DFT results

- Zr₆C₂N (No. 136): PET-OMAD-S (machine-learned potential) volume 16.3 Å³ per atom
- intermetallic Ti₃TaIn₂ (No. 123): PET-OMat-S (machine-learned potential) volume 18.8 Å³ per atom
- ordered In₀.₇₅Ga₀.₂₅Te₀.₅Se₀.₅ (No. 6): r²SCAN+D3(BJ) volume 31.6 Å³ per atom
- In₂O₃ (indium oxide) (No. 194): r²SCAN volume 13.4 Å³ per atom [experimental value: In2O3 (R-3c): volume = 12.61 Å³/atom (diffraction)]
- AgAu3Ga3 (Fmm2): GGA-PBEsol volume 17.0 Å³ per atom
- Mg₂SeI₂ (No. 166): rev-vdW-DF2 volume 28.2 Å³ per atom
- Sn₃Mg₂Se₂Te₃ (No. 71): HSE volume 27.9 Å³ per atom
- BeZn3S4 (P-43m): LDA volume 17.2 Å³ per atom
- TiSe (titanium selenide) (No. 62): r²SCAN volume 17.5 Å³ per atom [experimental value: volume = 17.56 Å³/atom (diffraction)]
- Mo₂Si (molybdenum silicide) (No. 162): GGA-PBEsol volume 17.3 Å³ per atom
- CrAsTe (Pca21): PET-OMat-S (machine-learned potential) volume 21.9 Å³ per atom
- intermetallic UOs₂ (No. 194): GGA-PBEsol volume 17.0 Å³ per atom [experimental value: UOs2 (Fd-3m): volume = 17.68 Å³/atom (diffraction)]